First-principles data

crystal  space group  system  experiment  method  remark  result
W$_{2}$ReSSe$_{5}$  Cm  -  -  vdW-DF  -  density of states within about 0.2 eV of the Fermi level 0.458 states/eV per atom
Bi$_{3}$SbO$_{2}$S$_{4}$  Cm  3 GPa  -  HSE06  -  calculated smallest direct gap 1.811 eV
CoPd  R-3m  10 GPa  -  r2SCAN-L  -  volume 12.6 Å³/atom
InGaP2  P3m1  -1.5% biaxial strain in the (0001) plane  InGaP2 (alloy, F-43m): electron mass 0.092 m_e (film, optically detected cyclotron resonance)  AM05  -  electron effective mass 0.09 m_e
Sc2AsSb  P4/mmm  -  -  r2SCAN  -  density of states within about 0.2 eV of the Fermi level 0.110 states/eV per atom; shear modulus (Hill average) 49.18 GPa; Young's modulus (Hill average) 122.2 GPa; energy relative to the P63/mmc structure 59.08 meV/atom; Poisson's ratio (Hill average) 0.242; longitudinal speed of sound in a polycrystal 5.300 km/s
Ni3In  P63/mmc  -  -  AM05  -  volume 12.5 Å³/atom
NiV$_{2}$S$_{4}$  C2/m  -  -  MGGAC  doubtful: a missing or small moment may come from starting with too little spin, or none  density of states within about 0.4 eV of the Fermi level 0.626 states/eV per atom
WAl2Mo2C5  R3m  -  -  LAK  -  calculated band gap 0.00 eV
Y2ScAlN4  C2/m  +2% uniaxial strain along [010], other dimensions held  -  PET-MAD-S 1.6 (machine-learned potential)  -  energy relative to the unstrained cell 5.108 meV/atom; uniaxial stress, positive in tension 6.472 GPa
orthorhombic SrCuO$_{2}$  -  -  -  PBEsol  -  density of states within about 0.2 eV of the Fermi level 0.170 states/eV per atom
V$_{3}$ZrS$_{8}$  R-3m  lattice parameters set to Hf$_{3}$ZrS$_{8}$ values  -  r2SCAN+D3(BJ)  -  magnetic moment 0.25 μB/atom
Ti$_{4}$IrNi$_{3}$  R-3m  -  -  PBEsol  -  lowest optical phonon at the zone centre (negative if imaginary) -83.68 cm⁻¹
ReRuIr$_{4}$  P2/m  -  -  PBEsol+SOC  -  density of states within about 0.2 eV of the Fermi level 0.773 states/eV per atom
indium selenide bromide  P3m1  -  -  rev-vdW-DF2  -  energy relative to the P63mc structure -0.94 meV/atom
lutetium disilicide  I4$_{1}$/amd  -  -  LDA (VWN)  -  density of states within about 0.2 eV of the Fermi level 0.354 states/eV per atom
MgPb$_{3}$Sn$_{2}$Te$_{6}$  P3m1  -  -  PBEsol  -  formation energy -0.41 eV/atom